GW (G0W0 from r2SCAN) run on ordered In₀.₇₅Ga₀.₂₅P₀.₅Sb₀.₅ [C2], +2% biaxial strain in the (100) plane finished: computed Eg (direct) = 0.595 eV
HSE06 hybrid DFT run on cubic KTaO₃, +1% uniaxial strain along [110] finished: computed Eg (direct) = 4.086 eV; vs experiment: unstrained KTaO3 (Pm-3m): smallest direct gap 4.35 eV (single crystal, spectroscopic ellipsometry)
r2SCAN+D3(BJ) run on CsGaS2-mC16 [C2/c] finished: computed Eg (direct) = 3.768 eV
r2SCAN meta-GGA run on ordered Hf₀.₇₅Zr₀.₂₅S₂ [P3̄m1] finished: computed Eg (direct) = 1.431 eV
DFT-LDA run on Ba3PtO4 [I4/mmm], +0.5% biaxial strain in the (001) plane finished: computed Eg (direct) = 1.737 eV
LAK run on InAlB2N4 [Pm], on the lattice of GaAlB2N4 finished: computed Eg (direct) = 3.500 eV
r2SCAN meta-GGA run on Ca2 S4 Th1 [Cmmm], -1.5% uniaxial strain along [001] finished: computed Eg (direct) = 3.004 eV
HSE06+D3(BJ) run on Br6 Na2 Th1 [P3̄1m] finished: computed Eg (direct) = 5.518 eV, hole conductivity effective mass (directional harmonic mean) = 1.047 m_e, shear modulus (VRH average) = 7.31 GPa, Young's modulus (Voigt–Reuss–Hill average) = 18.72 GPa, C11 = 28.95 GPa, C12 = 9.65 GPa